Measurements on La2O3 (P-3m1) find a density of 6.51 g/cm³ (theoretical full density).
Task: estimate the r²SCAN result for La2O3 (space group R-3c).
Answer: lattice constant a 6.244 Å, lattice constant c 15.61 Å, density 6.159 g/cm³, mean distance to the nearest neighbour 2.398 Å and mean distance from La to its 6 nearest neighbours 2.451 Å

Q: What does r²SCAN give for Re on the Si site in 2H-silicon carbide (substituted fraction x = 1/36)?
A: The lattice constant a is 3.086 Å, the lattice constant c is 5.058 Å, the mean distance from the doped site to its 4 nearest neighbours is 2.006 Å and the change in volume per atom is 0.892 %.

Q: What does r²SCAN give for Au1 Cu1 In1 (space group Imma, No. 74) (remark: doubtful: the k-mesh, or the interpolation on it, may be too coarse)?
A: The lattice constant a is 5.630 Å and the lattice constant b is 6.745 Å.

Q: What does r²SCAN give for In substituting for Ga (site 2 of 4) in Ga7NAs6 (space group I-4m2) (1 in 14)?
A: The lattice constant a is 3.925 Å, the lattice constant c is 38.48 Å, the mean distance from the doped site to its 4 nearest neighbours is 2.574 Å and the change in volume per atom is 1.727 %.

Task: estimate the HSE06 result for ordered AlAs0.5Sb0.5 (space group Fdd2, No. 43).
Answer: lattice constant a 8.380 Å, lattice constant b 8.381 Å, lattice constant c 11.80 Å, density 4.016 g/cm³, mean distance to the nearest neighbour 2.521 Å and mean distance from As to its 4 nearest neighbours 2.477 Å

In experiments on La2NiO4 (Cmce), a = 5.432, b = 12.488, c = 5.528 Å (diffraction, on the paper's own axes).
Q: What does GGA-PBEsol give for La2NiO4 (space group Cmce)?
A: The lattice constant a is 5.299 Å, the lattice constant b is 12.79 Å and the lattice constant c is 5.353 Å.

Q: What does r²SCAN give for Sb on the Se site in B3 magnesium selenide (substituted fraction x = 1/27)?
A: The lattice constant a is 5.970 Å, the mean distance from the doped site to its 4 nearest neighbours is 2.763 Å and the change in volume per atom is 1.141 %.

Task: estimate the r²SCAN result for Ba1 Ca2 Pt1 Sr1 (space group P2/m, No. 10).
Answer: lattice constant a 5.782 Å, lattice constant b 5.789 Å and lattice constant c 6.030 Å

Q: What does r²SCAN give for Be on the B site in B1 S4 Sr1 Y1 (space group P21/m, No. 11) (substituted fraction x = 1/4)?
A: The lattice constant a is 6.242 Å, the lattice constant b is 6.207 Å, the lattice constant c is 7.990 Å, the mean distance from the doped site to its 4 nearest neighbours is 2.096 Å and the change in volume per atom is 0.433 %.

Q: What does r²SCAN give for CaSn4Se5 (space group Immm)?
A: The lattice constant a is 4.253 Å, the lattice constant b is 6.015 Å and the lattice constant c is 21.33 Å.

Q: What does HSE06 give for In4Al2P5As (space group Cm)?
A: The lattice constant a is 17.85 Å, the lattice constant b is 4.095 Å and the lattice constant c is 8.182 Å.

Q: What does r²SCAN give for Cu1 O4 Sr1 (space group P-1, No. 2)?
A: The lattice constant a is 4.486 Å, the lattice constant b is 5.691 Å, the lattice constant c is 6.272 Å, the density is 4.571 g/cm³, the mean distance to the nearest neighbour is 1.739 Å and the shortest distance between two atoms is 1.299 Å.

Q: What does r²SCAN give for Cu6 Pt5 Zn1 (space group Immm, No. 71)?
A: The lattice constant a is 3.834 Å, the lattice constant b is 7.267 Å and the lattice constant c is 11.47 Å.

Q: What does GGA-PBEsol give for Ga1 Ir1 Y2 (space group P4/mmm, No. 123)?
A: The lattice constant a is 3.467 Å and the lattice constant c is 6.916 Å.

Task: estimate the r²SCAN result for Ag on the Ti site (13-fold site) in Ir1 Ti4 Zr1 (space group C2/m, No. 12) (substituted fraction x = 1/24).
Answer: lattice constant a 9.824 Å, lattice constant b 4.522 Å, lattice constant c 5.587 Å, mean distance from the doped site to its 13 nearest neighbours 3.005 Å and change in volume per atom -0.009 %

Q: What does r²SCAN give for As substituting for Se in Mg3HgSe4 (space group P-43m) (1 in 16)?
A: The lattice constant a is 6.008 Å, the mean distance from the doped site to its 4 nearest neighbours is 2.578 Å and the change in volume per atom is 0.269 %.